rhombohedral C3 Hf2 N1 Zr2 in No. 166, +0.5% isotropic strain within the (0001) plane by r2SCAN -> atomic volume 12.6 Å^3/atom
tetragonal scandium orthoniobate in No. 115 by revPBE -> calculated E<sub>g</sub> 1.92 eV [observed: ScNbO4 (monoclinic wolframite-type, P2/c): band gap 4.8 eV (powder, UV-vis diffuse reflectance)]
hexagonal tantalum(IV) selenide in No. 194 by PBE+D3(BJ) -> E<sub>form</sub> -0.82 eV per atom
monoclinic In2 N4 Sc1 Y1 in No. 8, +1.5% shear, axes [001] and [010] by GLLB-SC -> CBM effective mass 0.19 m₀